HISS run on Bi5SbSe2Te7 in Cm, sheet, 1 layer finished: calculated Eg (direct) = 1.581 eV
DFT-PBEsol run on Nb4NiPt3Si8 in I-42m, #121 finished: volume per atom = 14.7 Å³/atom
rVV10 run on epsilon-InSe, substitutional Au on the In site (Au_In) (site 2 of 2), 1 in 16 (remark: doubtful) finished: substitution energy = 1.59 eV
PBEsol+D3(BJ) run on CdCl2 in R-3m, #166, 2D sheet, 1 layer finished: hole effective mass (harmonic mean over directions) = 1.045 m0
HSE12s run on Mg6InGa5 in C2/m finished: average DOS within approximately ±0.4 eV of the Fermi level = 0.307 states/eV per atom
r2SCAN+D3(BJ) run on chalcopyrite CuGaS2 in I-42d, Al substituting for Cu, 1 in 10 finished: substitution energy = 2.35 eV
DSH run on MgCdTeSe in Cc, #9 finished: calculated Eg = 2.75 eV
GW (G0W0 from r2SCAN) run on CaGa4O7 in C2/c, #15 finished: calculated max. energy gap near EF = 4.986 eV, calculated highest occupied to lowest unoccupied eigenvalue gap = 4.986 eV
HISS run on ScAgSnS3 in Cmcm, #63, (010) facet, 6.8 Å film finished: calculated Eg = 2.75 eV
DFT-r2SCAN run on NiAs-type SnCu finished: lattice parameter a = 4.144 Å, lattice constant c = 5.004 Å; vs expt.: a = 4.198, c = 5.096 Å (NiAs type)
r2SCAN+rVV10 run on Sc3SnO in P4/mbm, #127, (100) facet, 12.3 Å film finished: surface energy = 1.48 J m-2
DFT-PBEsol run on LaAgOSe in P4/nmm, (100) surface, 4.1 Å film finished: surface energy = 0.75 J m-2
DD-r2SCANH run on β-TeO3 finished: calculated max. energy gap near EF = 3.743 eV, calculated highest occupied to lowest unoccupied eigenvalue gap = 3.743 eV; vs expt.: band gap = 3.25 eV (VF3-type rhombohedral (phase I, beta-TeO3), powder)
DFT-r2SCAN run on β-MoB2 in R-3m, Br substituting for B (site 1 of 2), 1 in 16 finished: substitution energy = 6.08 eV
DFT-r2SCAN run on Ta3Nb5P8 in Amm2, Ti substituting for Nb (site 3 of 4), 1 in 10 finished: lattice parameter a = 3.330 Å, lattice parameter b = 6.657 Å, lattice constant c = 22.91 Å, average nearest-neighbor distance at the 6-coordinate dopant site = 2.519 Å, relative change in volume per atom = -0.227 %
DFT-PBEsol run on BaCaZnAs2 in Cmc21, (110) surface, 16.7 Å film finished: calculated Eg = 0.81 eV
DFT-HSE06 run on Ga2Al3BSb5As in Cm, #8 finished: calculated Eg = 0.72 eV
DFT (LDA) run on B2 AlY, (110) facet, 7.6 Å film finished: average DOS within approximately ±0.2 eV of the Fermi level = 1.113 states/eV per atom
DFT-PBEsol run on VMo2 in I4/mmm, #139, neutral interstitial H atom (H_i), 27-atom cell finished: average DOS within approximately ±0.4 eV of the Fermi level = 0.556 states/eV per atom
DFT-r2SCAN run on CuGaSn in R-3m, (11-20) surface, 10.7 Å film finished: mean NN distance = 2.534 Å, separation of the film's two opposite outermost atomic planes = 9.002 Å, minimum distance between any two atoms = 2.478 Å
DFT-r2SCAN run on Hf2Pt2S3Se5, 2D sheet (remark: doubtful) finished: E_vac − E_CBM = 5.00 eV
MVS run on ZrIrP in P-62m, #189, (10-10) facet, 22.1 Å film finished: average DOS within approximately ±0.2 eV of the Fermi level = 0.487 states/eV per atom
PET-OMAD-S+D3(BJ) (machine-learned potential) run on ordered W0.4Mo0.6Se2 in Cm, #8 (remark: without LO-TO splitting) finished: highest Γ-point phonon frequency = 348 cm-1
DFT-PBEsol run on Ca4Au3Bi in R-3m, #166 finished: volume per atom = 24.5 Å³/atom